DFT-HSE06 gives GaLiY (space group P6₃/mmc) (P = 4 GPa) a calculated energy band gap of 0.00 eV.

DFT-r2SCAN gives Ga₅ZnSc (space group P4/mmm) (at the lattice parameters of YZnGa₅) a mean nearest-neighbour (NN) spacing of 2.722 Å and an average distance from the Sc site to its 14 nearest neighbors of 3.061 Å.

MACE-MPA-0+D3(BJ) (machine-learned potential) gives ScAuO2 (space group R-3m) a compression modulus of 127 GPa.

DFT-r2SCAN predicts that Au₃Ta (space group P6₃/mmc) (at the lattice parameters of TaRh₃) (remark: doubtful: the average over energy may be far from the value at the Fermi level itself, and can even change the other way) has an average DOS within approximately ±0.2 eV of the Fermi level of 0.625 states/eV per atom.

DFT-PBEsol gives NiBaS₃ (space group P6₃/mmc) (remark: without LO-TO splitting) a top zone-centre optical mode of 360 1/cm.

DFT-r2SCAN predicts that In₃AgAs₂Se₂ (space group P4̄m2) has a density ρ of 5.572 g/cm³, a mean nearest-neighbour (NN) spacing of 2.637 Å, a unit-cell parameter a of 4.289 Å, a c-axis length of 12.32 Å and an average distance from the In site to its 4 nearest neighbors of 2.636 Å.

optPBE-vdW predicts that CrCuO₂ (space group Cmcm) (ε_[100] = +3%, uniaxial) has an atomic volume of 11.3 Å^3/atom. When unstrained CrCuO2 (R-3m) is measured, the volume is 10.91 Å³/atom (diffraction).

PBEsol+D3(BJ) predicts that zincblende CaO has a total energy with respect to the NaCl-type structure of 309.1 meV atom⁻¹.